Ga2InAs3 [Cm] / DFT-LDA / cell volume per atom: 24.0 A^3/atom
Sr3VMoO7 [I4mm] / DFT (PBE) / cell volume per atom: 13.2 A^3/atom
C [Fmmm] / DFT-LDA / cell volume per atom: 8.6 A^3/atom [measured: volume 8.74 Å³/atom (diffraction)]
Ti2SrBaO6 [Fm-3m] / DFT (PBEsol) / cell volume per atom: 12.2 A^3/atom
MnFeGa2F10 [C2/m] / MACE-MPA-0 (machine-learned potential) / cell volume per atom: 13.6 A^3/atom
Sr2ZrTiO6 [P4/mmm] / DFT (PBEsol) / cell volume per atom: 13.0 A^3/atom
InF3 [R-3c], 10 GPa / AM05 / cell volume per atom: 12.3 A^3/atom [measured: InF3 (R-3c) at ambient pressure: volume 15.19 Å³/atom (diffraction)]
LiBiO3 [R-3c], -1% biaxial strain in the (0001) plane / SevenNet-l3i5 (machine-learned potential) / cell volume per atom: 12.5 A^3/atom
ordered Ge0.5Si2.5N4 [Pm] / MACE-MPA-0+D3(BJ) (machine-learned potential) / cell volume per atom: 10.7 A^3/atom
orthorhombic perovskite ZrBaS3, +1% isotropic strain within the (100) plane / r2SCAN meta-GGA / cell volume per atom: 25.0 A^3/atom
Ge2As2STe4 [Cm] / PET-OMAD-S (machine-learned potential) / cell volume per atom: 26.0 A^3/atom
MoZrN2 [P-3m1] / SevenNet-l3i5 (machine-learned potential) / cell volume per atom: 11.4 A^3/atom
CaIn2Sn [P4/mmm] / PET-OMAD-S (machine-learned potential) / cell volume per atom: 25.1 A^3/atom
ordered Sc0.5In0.5N [R-3m], 8 GPa / DFT (PBE) / cell volume per atom: 11.8 A^3/atom
ordered Sn0.1Si0.9 [R3m] / MACE-MPA-0 (machine-learned potential) / cell volume per atom: 21.8 A^3/atom
A15 AlNb3 [Pm-3n] / AM05 / cell volume per atom: 17.2 A^3/atom
T′-La2PdO4 [I4/mmm] / DFT (PBE) / cell volume per atom: 15.0 A^3/atom [measured: volume 14.82 Å³/atom (diffraction)]
MnLiPO4 [R-3] / DFT (PBE) (remark: not the ground state) / cell volume per atom: 12.2 A^3/atom [measured: MnLiPO4 (Pnma): volume 10.81 Å³/atom (diffraction)]
ZrHfGe2O8 [Cm] / DFT (PBEsol) / cell volume per atom: 12.7 A^3/atom
bcc Mo, 5 GPa / PET-MAD-S 1.6 (machine-learned potential) / cell volume per atom: 15.4 A^3/atom [measured: Mo (Im-3m) at ambient pressure: volume 15.57 Å³/atom (diffraction)]
Al6Ni4HfBa [P6/mmm], +2.4% isotropic strain within the (0001) plane / DFT (PBEsol) / cell volume per atom: 16.4 A^3/atom
antifluorite Mg2Sn [Fm-3m] / SCAN / cell volume per atom: 25.7 A^3/atom [measured: volume 25.80 Å³/atom (diffraction)]
Zr2InC MAX phase [P63/mmc], -1% uniaxial strain along [0001] / r2SCAN meta-GGA / cell volume per atom: 18.3 A^3/atom
orthorhombic tridymite (SiO2) [C2221], +4.5% axial strain in the [010] direction / non-SCC DFTB (tight binding) / cell volume per atom: 14.2 A^3/atom [measured: unstrained SiO2 (C2221): volume 15.08 Å³/atom (diffraction)]